Relaxed structures from a DFT study of As on Se's site in ZnSe (F-43m)

They can include metastable forms, forms that only their symmetry keeps from distorting, and reference structures, such as a clean host or a free molecule. Many lattices were held, and may come from another functional.

A supercell with the defect (1 As, 31 Se and 32 Zn atoms, charge -1), relaxed in r2SCAN:
64
Lattice="0 11.3337 0 -11.3337 0 0 0 0 11.3337" pbc="T T T"
Zn -5.68 -0.001 0.002
Zn -2.82 2.833 0.002
Zn -5.669 5.665 0.006
Zn -0.001 5.654 0.002
Zn -8.501 8.514 0.002
Zn -2.835 8.498 0.007
Zn -11.283 0.051 0.054
Zn -8.559 2.775 0.056
As -9.918 1.416 1.413
Se -4.247 1.419 1.416
Se -7.075 4.259 1.405
Se -1.423 4.261 1.425
Se -9.915 7.086 1.416
Se -4.249 7.084 1.415
Se -7.073 9.911 1.424
Se -1.424 9.91 1.406
Zn -2.819 -0.001 2.835
Zn -8.559 0.054 2.777
Zn -11.28 2.775 2.777
Zn -5.682 2.832 2.835
Zn -8.502 5.651 2.835
Zn -2.835 5.665 2.83
Zn -5.668 8.499 2.83
Zn -0.001 8.514 2.835
Se -7.081 7.085 4.25
Se -1.416 7.086 4.25
Se -4.248 9.918 4.25
Se -7.075 1.408 4.255
Se -1.422 1.428 4.257
Se -9.925 4.259 4.256
Se -4.249 4.253 4.25
Se -9.906 9.912 4.257
Zn -5.669 0.003 5.667
Zn -0.001 -0.001 5.656
Zn -8.502 2.831 5.654
Zn -2.835 2.827 5.668
Zn -11.331 5.665 5.667
Zn -5.67 5.664 5.667
Zn -8.507 8.499 5.668
Zn -2.833 8.501 5.666
Se -9.915 1.419 7.084
Se -4.249 1.418 7.081
Se -7.081 4.252 7.082
Se -1.416 4.252 7.083
Se -9.916 7.084 7.081
Se -4.248 7.085 7.083
Se -7.082 9.918 7.083
Se -1.416 9.917 7.082
Zn -8.501 -0.001 8.517
Zn -2.835 0.004 8.501
Zn -5.668 2.827 8.502
Zn 0 2.833 8.517
Zn -8.506 5.665 8.502
Zn -2.832 5.663 8.504
Zn -11.329 8.499 8.501
Zn -5.67 8.501 8.504
Se -7.073 1.428 9.909
Se -1.424 1.409 9.907
Se -9.906 4.261 9.908
Se -4.248 4.252 9.915
Se -7.081 7.086 9.915
Se -1.416 7.086 9.914
Se -9.925 9.91 9.907
Se -4.248 9.918 9.915

A supercell with the defect (1 As, 107 Se and 108 Zn atoms, charge -1), relaxed in r2SCAN:
216
Lattice="0 17.0006 0 -17.0006 0 0 0 0 17.0006" pbc="T T T"
Zn -11.357 -0.001 -0.001
Zn -5.657 0.002 0.002
Zn -8.507 2.829 0.003
Zn -2.81 2.833 0
Zn -0.001 5.642 -0.001
Zn -11.333 5.668 0.006
Zn -5.666 5.665 -0.001
Zn -14.172 8.493 0.003
Zn -8.499 8.501 0
Zn -2.831 8.498 -0.001
Zn -11.336 11.334 -0.001
Zn -5.669 11.332 0
Zn 0.002 11.343 0.002
Zn -14.167 14.19 0
Zn -8.502 14.17 -0.001
Zn -2.832 14.169 0.008
Zn -16.939 0.061 0.06
Zn -14.219 2.78 0.059
As -15.58 1.42 1.421
Se -9.924 1.416 1.416
Se -4.243 1.417 1.416
Se -7.084 4.249 1.416
Se -12.739 4.261 1.407
Se -1.426 4.259 1.429
Se -15.585 7.076 1.416
Se -9.91 7.09 1.417
Se -4.257 7.09 1.415
Se -12.752 9.917 1.416
Se -7.084 9.917 1.416
Se -1.416 9.918 1.416
Se -9.91 12.744 1.415
Se -4.256 12.745 1.416
Se -15.584 12.758 1.416
Se -12.741 15.575 1.429
Se -7.083 15.585 1.416
Se -1.424 15.577 1.405
Zn -8.507 0.002 2.83
Zn -2.809 0 2.833
Zn -14.218 0.059 2.781
Zn -16.941 2.781 2.781
Zn -11.355 2.834 2.834
Zn -5.66 2.83 2.83
Zn -14.167 5.645 2.834
Zn -8.502 5.665 2.833
Zn -2.834 5.666 2.826
Zn -16.998 8.493 2.83
Zn -11.336 8.498 2.833
Zn -5.669 8.501 2.833
Zn -14.171 11.341 2.83
Zn -8.499 11.332 2.833
Zn -2.832 11.336 2.834
Zn -11.334 14.166 2.826
Zn -5.665 14.169 2.834
Zn 0 14.191 2.833
Se -7.084 1.416 4.249
Se -9.916 4.25 4.25
Se -12.751 7.085 4.25
Se -15.584 9.917 4.249
Se -1.416 12.751 4.249
Se -4.25 15.585 4.249
Se -12.738 1.407 4.262
Se -1.425 1.43 4.259
Se -15.594 4.263 4.263
Se -4.253 4.253 4.252
Se -7.084 7.085 4.251
Se -1.42 7.086 4.252
Se -9.916 9.917 4.251
Se -4.251 9.917 4.251
Se -12.748 12.748 4.252
Se -7.083 12.75 4.251
Se -15.571 15.576 4.259
Se -9.915 15.581 4.252
Zn -0.001 -0.001 5.643
Zn -14.167 2.834 5.645
Zn -11.332 0.005 5.669
Zn -5.666 -0.001 5.665
Zn -8.502 2.833 5.665
Zn -2.834 2.825 5.666
Zn -16.995 5.668 5.669
Zn -11.337 5.664 5.664
Zn -5.667 5.665 5.666
Zn -14.168 8.499 5.665
Zn -8.501 8.499 5.667
Zn -2.832 8.5 5.666
Zn -11.335 11.334 5.666
Zn -5.666 11.335 5.666
Zn -0.001 11.335 5.665
Zn -14.175 14.166 5.666
Zn -8.501 14.169 5.666
Zn -2.831 14.169 5.664
Se -15.584 1.416 7.076
Se -9.91 1.417 7.091
Se -4.256 1.416 7.09
Se -12.751 4.25 7.085
Se -7.084 4.251 7.084
Se -1.42 4.252 7.086
Se -15.584 7.091 7.09
Se -9.917 7.084 7.084
Se -4.251 7.084 7.084
Se -12.749 9.917 7.084
Se -7.083 9.917 7.084
Se -1.418 9.917 7.084
Se -15.585 12.744 7.09
Se -9.916 12.75 7.084
Se -4.25 12.751 7.084
Se -12.748 15.581 7.085
Se -7.083 15.583 7.084
Se -1.416 15.585 7.083
Zn -14.171 0.002 8.493
Zn -8.499 -0.001 8.501
Zn -2.831 -0.001 8.498
Zn -16.998 2.83 8.493
Zn -11.336 2.833 8.499
Zn -5.669 2.833 8.501
Zn -14.168 5.665 8.499
Zn -8.501 5.666 8.5
Zn -2.832 5.666 8.5
Zn -11.335 8.499 8.5
Zn -5.667 8.5 8.5
Zn -0.001 8.501 8.501
Zn -14.168 11.332 8.501
Zn -8.501 11.334 8.5
Zn -2.833 11.334 8.499
Zn -11.335 14.169 8.5
Zn -5.667 14.168 8.499
Zn -0.001 14.17 8.498
Se -12.752 1.416 9.917
Se -7.084 1.416 9.917
Se -1.416 1.416 9.917
Se -15.584 4.249 9.917
Se -9.916 4.251 9.916
Se -4.251 4.251 9.917
Se -12.75 7.085 9.916
Se -7.084 7.084 9.917
Se -1.418 7.085 9.917
Se -15.584 9.917 9.917
Se -9.917 9.917 9.917
Se -4.251 9.917 9.916
Se -12.75 12.749 9.917
Se -7.084 12.75 9.916
Se -1.418 12.75 9.916
Se -15.584 15.585 9.917
Se -9.916 15.583 9.917
Se -4.251 15.583 9.916
Zn -11.336 -0.001 11.334
Zn -5.668 0 11.332
Zn 0.002 0.002 11.343
Zn -14.171 2.83 11.341
Zn -8.499 2.833 11.332
Zn -2.832 2.834 11.335
Zn -11.335 5.665 11.334
Zn -5.666 5.666 11.335
Zn -0.001 5.665 11.334
Zn -14.168 8.501 11.332
Zn -8.501 8.499 11.334
Zn -2.833 8.499 11.334
Zn -11.335 11.334 11.335
Zn -5.667 11.334 11.334
Zn 0 11.332 11.332
Zn -14.167 14.169 11.335
Zn -8.501 14.168 11.334
Zn -2.832 14.168 11.334
Se -9.911 1.416 12.744
Se -4.256 1.417 12.744
Se -1.416 4.25 12.75
Se -12.748 4.253 12.748
Se -7.084 4.251 12.749
Se -15.585 7.09 12.744
Se -9.916 7.084 12.749
Se -4.251 7.084 12.75
Se -12.75 9.917 12.749
Se -7.084 9.917 12.75
Se -1.418 9.917 12.749
Se -15.584 12.744 12.744
Se -4.251 12.749 12.749
Se -9.916 12.75 12.75
Se -12.751 15.584 12.75
Se -7.084 15.583 12.749
Se -1.42 15.581 12.749
Se -15.584 1.416 12.757
Zn -14.167 0 14.19
Zn -8.502 -0.001 14.17
Zn -2.832 0.008 14.169
Zn -11.335 2.825 14.167
Zn -5.665 2.834 14.169
Zn 0 2.834 14.19
Zn -14.176 5.666 14.167
Zn -8.501 5.665 14.169
Zn -2.832 5.664 14.169
Zn -11.336 8.499 14.169
Zn -5.667 8.499 14.168
Zn -0.001 8.498 14.17
Zn -14.167 11.335 14.169
Zn -8.501 11.334 14.168
Zn -2.832 11.334 14.169
Zn -16.993 14.168 14.169
Zn -11.337 14.169 14.169
Zn -5.667 14.168 14.169
Se -12.742 1.428 15.575
Se -7.083 1.416 15.585
Se -1.424 1.406 15.576
Se -4.25 4.249 15.585
Se -15.572 4.259 15.575
Se -9.915 4.252 15.581
Se -12.749 7.085 15.581
Se -7.084 7.085 15.583
Se -1.416 7.083 15.584
Se -15.585 9.918 15.585
Se -9.916 9.917 15.583
Se -4.251 9.917 15.583
Se -7.084 12.75 15.583
Se -1.42 12.749 15.581
Se -12.751 12.75 15.585
Se -15.594 15.576 15.576
Se -9.917 15.584 15.584
Se -4.251 15.581 15.581

A supercell with the defect (1 As, 31 Se and 32 Zn atoms, charge -1), relaxed in HSE06 with r2SCAN's correction to the forces for the k-mesh:
64
Lattice="0 11.401 0 -11.401 0 0 0 0 11.401" pbc="T T T"
Zn -5.716 -0.001 0.002
Zn -2.837 2.849 0.001
Zn -5.702 5.7 0.006
Zn -0.001 5.685 0.001
Zn -8.553 8.564 0.001
Zn -2.851 8.55 0.006
Zn -11.347 0.054 0.057
Zn -8.607 2.794 0.056
As -9.974 1.426 1.423
Se -4.274 1.426 1.424
Se -7.115 4.286 1.415
Se -1.432 4.285 1.433
Se -9.975 7.127 1.424
Se -4.274 7.127 1.424
Se -7.116 9.969 1.433
Se -1.433 9.968 1.416
Zn -8.607 0.055 2.796
Zn -11.346 2.793 2.796
Zn -2.851 5.699 2.846
Zn -5.702 8.55 2.846
Zn -2.837 -0.001 2.852
Zn -5.716 2.849 2.851
Zn -8.552 5.685 2.851
Zn -0.001 8.564 2.852
Se -7.115 1.418 4.283
Se -1.433 1.435 4.283
Se -9.983 4.285 4.283
Se -4.274 4.278 4.275
Se -7.123 7.127 4.275
Se -1.425 7.127 4.276
Se -9.966 9.968 4.283
Se -4.275 9.976 4.276
Zn -5.703 0.004 5.702
Zn -8.552 2.849 5.687
Zn -2.851 2.844 5.701
Zn -11.397 5.698 5.701
Zn -5.704 5.697 5.7
Zn -8.557 8.55 5.701
Zn -2.85 8.552 5.7
Zn -0.002 11.399 5.688
Se -9.975 1.426 7.124
Se -4.274 1.426 7.124
Se -7.124 4.277 7.124
Se -1.425 4.278 7.125
Se -9.975 7.127 7.124
Se -4.274 7.127 7.125
Se -7.124 9.976 7.125
Se -1.426 9.975 7.125
Zn -8.552 -0.001 8.566
Zn -2.851 0.004 8.552
Zn -5.702 2.844 8.552
Zn 0 2.849 8.566
Zn -8.557 5.699 8.552
Zn -2.849 5.697 8.554
Zn -11.397 8.55 8.552
Zn -5.704 8.552 8.554
Se -7.115 1.435 9.966
Se -1.432 1.417 9.966
Se -9.966 4.286 9.966
Se -4.274 4.278 9.974
Se -7.124 7.127 9.974
Se -1.425 7.127 9.974
Se -9.984 9.969 9.966
Se -4.274 9.976 9.974

A supercell with the defect (1 As, 31 Se and 32 Zn atoms, charge -1), relaxed in PBEsol with r2SCAN's correction to the forces for the k-mesh:
64
Lattice="0 11.2805 0 -11.2805 0 0 0 0 11.2805" pbc="T T T"
Zn -5.656 -0.001 0.002
Zn -2.807 2.818 0.002
Zn -5.642 5.639 0.007
Zn -0.002 5.624 0.002
Zn -8.463 8.473 0.002
Zn -2.822 8.459 0.008
Zn -11.231 0.05 0.05
Zn -8.514 2.766 0.052
As -9.87 1.41 1.409
Se -4.229 1.412 1.409
Se -7.043 4.237 1.397
Se -1.416 4.239 1.42
Se -9.869 7.051 1.409
Se -4.229 7.052 1.409
Se -7.042 9.865 1.42
Se -1.414 9.867 1.397
Zn -8.511 0.05 2.769
Zn -2.806 0 2.821
Zn -11.23 2.769 2.769
Zn -5.657 2.819 2.821
Zn -8.462 5.624 2.821
Zn -2.822 5.64 2.818
Zn -5.641 8.459 2.818
Zn 0 8.475 2.821
Se -7.042 1.4 4.235
Se -1.414 1.424 4.234
Se -9.88 4.239 4.235
Se -4.23 4.232 4.229
Se -7.049 7.051 4.229
Se -1.408 7.053 4.229
Se -9.856 9.866 4.235
Se -4.227 9.873 4.229
Zn -5.641 0.003 5.643
Zn -0.001 -0.001 5.625
Zn -8.462 2.818 5.625
Zn -2.823 2.814 5.642
Zn -11.278 5.64 5.643
Zn -5.644 5.637 5.64
Zn -8.467 8.458 5.642
Zn -2.819 8.461 5.64
Se -9.869 1.412 7.048
Se -4.229 1.412 7.05
Se -7.049 4.231 7.049
Se -1.409 4.232 7.049
Se -9.869 7.051 7.049
Se -4.229 7.052 7.049
Se -7.048 9.871 7.049
Se -1.408 9.872 7.048
Zn -8.462 -0.001 8.475
Zn -2.822 0.003 8.461
Zn -5.642 2.814 8.463
Zn -0.001 2.818 8.475
Zn -8.466 5.638 8.462
Zn -2.819 5.636 8.465
Zn -11.277 8.459 8.461
Zn -5.644 8.461 8.465
Se -7.043 1.422 9.863
Se -1.415 1.401 9.862
Se -9.859 4.238 9.863
Se -4.229 4.232 9.869
Se -7.049 7.052 9.869
Se -1.409 7.052 9.869
Se -9.88 9.865 9.862
Se -4.229 9.872 9.869
